DFT results

Compound	Symmetry	Theory	Remark	Result	observed
orthorhombic Ba₂HgS₅	Pnma, orthorhombic	PBE	-	E_form -1.17 eV per atom	-
cuprostibite (dicopper antimonide)	-	r²SCAN	-	volume 16.1 Å3/atom	volume = 16.28 Å³/atom (diffraction)
tetragonal EuIrGe₃	I4mm, tetragonal	r²SCAN, Reuss's bound at 300 K	-	B0 98 GPa	bulk modulus = 101.4 GPa (powder, synchrotron XRD in neon)
perovskite potassium tantalate	-	revTPSS	-	cell length a 4.003 Å	a = 3.989 Å (single crystal)
ZnCr2Se4	Fd-3m	vdW-DF3-opt2	-	spin magnetic moment of Cr 2.80 μ_B	ordered moment = 3 μB (for Cr, 4.2 K)
hexagonal K₃SmGa₃B₁₂S₁₂I	P6₃22, hexagonal	RPBE	-	E_form -0.80 eV per atom	-
rock-salt SrS	Fm-3m	BLYP	without LO-TO splitting	highest Γ-point phonon frequency 161 cm-1	zone-centre TO phonon = 185 cm⁻¹
B11 ZrAg	-	rVV10	-	cell length a 3.514 Å; c 6.679 Å	a = 3.468, c = 6.603 Å (diffraction)
Cs2Ba3(P2O7)2	P212121	revTPSS	-	E_form -2.65 eV per atom	-
pyrochlore Y2Ti2O7	Fd-3m	HSE06+D3	-	frequency of the highest optical mode at Γ with LO–TO splitting 822 cm-1	-
cubic ZrIr	Pm-3m, cubic	vdW-DF-cx	-	E_form -0.79 eV per atom	-
cristobalite-type BPO4	I-4	HSE06	-	theoretical band-gap energy 9.48 eV	-